Simulation summary

1. Al₆Pb₅ (space group R3̄c): r²SCAN+rVV10 average volume per atom 26.7 A^3/atom
2. ZnGeAs₂ (space group C2): HSE06 hybrid DFT average volume per atom 22.7 A^3/atom [expt.: ZnGeAs2 (I-42d): volume 22.40 Å³/atom (diffraction)]
3. ScZrIr₂ (space group Fm3̄m): DFT (PBEsol) average volume per atom 16.9 A^3/atom
4. YCu₄Si₂ (space group I4/mmm): r²SCAN+SOC average volume per atom 13.9 A^3/atom
5. Sr2Au2AsP (space group Amm2): DFT (PBEsol) average volume per atom 24.6 A^3/atom
6. Sr4ZrPb3O12 (space group P-1): DFT (PBEsol) average volume per atom 14.4 A^3/atom
7. Hf2TiSe3Te3 (space group P3m1), +4.5% uniaxial strain along [11-20]: HSE06+D3(BJ) average volume per atom 25.5 A^3/atom
8. Ti₂CoAl (space group F4̄3m): DFT-LDA average volume per atom 13.4 A^3/atom
9. NiAg₈ (space group I4/mmm): DFT (PBEsol) average volume per atom 15.9 A^3/atom
10. Y2Mn2IrRuGe4 (space group C222): DFT (PBEsol) average volume per atom 16.8 A^3/atom
11. W2TiSiC4 (space group P3m1): r2SCAN meta-GGA average volume per atom 12.2 A^3/atom
12. Ti₂CuGe (space group P4/mmm), -0.5% (001) biaxial strain: optPBE-vdW average volume per atom 15.0 A^3/atom
13. 1T-PdTe₂, -1.5% uniaxial deformation along [0001]: AM05 average volume per atom 24.2 A^3/atom [expt.: unstrained PdTe2 (P-3m1): volume 23.90 Å³/atom (113 K, diffraction)]
14. Ba₄SnP (space group P4/mmm): MS2 average volume per atom 42.4 A^3/atom
15. Sr₂ZrO₄ (space group Pbam): PET-MAD-S 1.6+D3(BJ) (machine-learned potential) average volume per atom 14.8 A^3/atom
16. Nb₅Cu (space group Cmmm): DFT (PBEsol) average volume per atom 16.6 A^3/atom
17. Ba₂NiPt₂ (space group P3̄m1): PET-OMat-S (machine-learned potential) average volume per atom 32.5 A^3/atom
18. Ag2InGaSe2Te2 (space group C2), +1% biaxial strain in the (001) plane: r²SCAN+rVV10 average volume per atom 29.1 A^3/atom
19. In2MnZnF6 (space group Fm-3m), -2% biaxial strain in the (110) plane: MACE-MPA-0 (machine-learned potential) average volume per atom 15.2 A^3/atom
20. Ti₅Pb (space group P2/m): HISS average volume per atom 18.1 A^3/atom
21. Sc₂ZrIn (space group P4/mmm), +1% (001) biaxial strain: r²SCAN+D3(BJ)-ATM average volume per atom 22.9 A^3/atom
22. ordered Ge₀.₂Si₀.₈ (space group I4̄m2): GFN1-xTB (tight binding) average volume per atom 22.4 A^3/atom
23. Ti3Ru4Cu (space group Pmmm): r2SCAN meta-GGA average volume per atom 13.9 A^3/atom
24. SrCuSeF (space group P4/nmm), -2% uniaxial strain along [110]: HSE06 hybrid DFT average volume per atom 18.3 A^3/atom [expt.: unstrained SrCuSeF (P4/nmm): volume 18.25 Å³/atom (diffraction)]